DFT results

1. ordered Ta0.25Nb0.75As0.25P0.75 (Cm, #8), biaxial ε∥ = -3%, (001) plane: PET-MAD-S 1.6 (machine-learned potential) volume 15.7 Å³ per atom
2. Pb5CdSn2Se8 (Cm): PET-OMat-S (machine-learned potential) volume 28.7 Å³ per atom
3. C2 Si1 Zr1 (P-4m2, #115): HISS volume 13.1 Å³ per atom
4. ordered Sn0.25Ge0.75Se0.75Te0.25 (Amm2, #38), biaxial ε∥ = -1%, (100) plane: SevenNet-l3i5 (machine-learned potential) volume 25.6 Å³ per atom
5. Ta8Ge (I4/mmm): r2SCAN meta-GGA volume 17.7 Å³ per atom
6. Mo3 Ta3 W2 (Imm2, #44), biaxial ε∥ = -0.5%, (010) plane: EAM (force field) volume 16.4 Å³ per atom
7. AgMnI4 (C2): GGA-PBEsol (remark: not the ground state) volume 35.4 Å³ per atom
8. Hg1 In1 La1 S3 (Cmcm, #63), uniaxial strain ε = -0.5% along [100]: GGA-PBEsol volume 27.0 Å³ per atom
9. Pt1 S6 Zr2 (P-31m, #162), biaxial ε∥ = +2%, (0001) plane: HSE06+D3 volume 22.8 Å³ per atom
10. Co8 Nb3 Zn1 (P3m1, #156): HISS (remark: doubtful: it relaxed to a cell whose proportions differ from the given one's by over 8%) volume 13.6 Å³ per atom
11. Bi1 Sn1 Te3 (P21/m, #11): r2SCAN+rVV10 volume 33.3 Å³ per atom
12. As1 Be1 P1 Sn1 (Cc, #9): vdW-DF2 volume 22.9 Å³ per atom
13. Cu1 Ta2 W5 (Pm, #6): MACE-MPA-0 (machine-learned potential) volume 16.1 Å³ per atom
14. Au1 Ni4 Ti1 (F-43m, #216), under an applied pressure of 5 GPa: GGA-PBEsol volume 11.8 Å³ per atom
15. Ga1 N5 Sc3 Y1 (Imm2, #44): GGA-PBEsol volume 11.5 Å³ per atom
16. N4 Sn3 Y1 (P63/mmc, #194): HSE06 hybrid DFT volume 14.4 Å³ per atom
17. Ni5 Zn1 (P-62m, #189): r2SCAN meta-GGA volume 10.8 Å³ per atom
18. ilmenite-type CaSnO3, biaxial ε∥ = -1.5%, (0001) plane: GGA-PBEsol volume 13.2 Å³ per atom; vs experiment: unstrained CaSnO3 (R-3): volume = 13.29 Å³/atom (diffraction)
19. 3R-NbS2 (R3m, #160), uniaxial strain ε = +3% along [11-20]: DFT-LDA volume 18.2 Å³ per atom
20. B2 PdCu: GGA-PBEsol volume 13.0 Å³ per atom; vs experiment: volume = 13.34 Å³/atom (diffraction)
21. C2 N3 Ti8 (C2/m, #12): GFN1-xTB (tight binding) volume 11.5 Å³ per atom
22. Ca1 Cu6 Ge2 (P4/mmm, #123): HSE06 hybrid DFT volume 15.2 Å³ per atom
23. Hg1 Rb2 Se4 Sn1 (I-42m, #121): r2SCAN meta-GGA volume 31.2 Å³ per atom
24. Au2 Ge2 Np1 (I4/mmm, #139), uniaxial strain ε = +0.75% along [100]: HSE06 hybrid DFT (remark: not the ground state; doubtful: the cells may be in different spin or electronic states, so their differences needn't come from the stated change) volume 20.2 Å³ per atom
25. Fe1 Ni9 Zn2 (P4/mmm, #123): r2SCAN meta-GGA volume 11.0 Å³ per atom
26. C2 Nb1 W1 (Pmm2, #25), uniaxial strain ε = +2% along [100]: PET-OMAD-S (machine-learned potential) volume 10.9 Å³ per atom
27. LuSc2ZnN (P4/mmm): MACE-MPA-0 (machine-learned potential) volume 17.9 Å³ per atom
28. Al1 Cu2 Fe1 O4 (P312, #149): r2SCAN meta-GGA volume 10.6 Å³ per atom
29. ordered Li2Sn0.5Si0.5S3 (P1, #1): GGA-PBEsol volume 20.4 Å³ per atom
30. 4Hb-TaS2 (P63/mmc): rev-vdW-DF2 volume 19.0 Å³ per atom; vs experiment: TaS2 (Fmm2): volume = 35.06 Å³/atom (diffraction)
31. Ca1 O8 Se2 Tl2 (R-3m, #166): HISS+SOC volume 16.3 Å³ per atom
32. pyrochlore Y2V2O7, biaxial ε∥ = +1.5%, (111) plane: GGA-PBEsol volume 11.4 Å³ per atom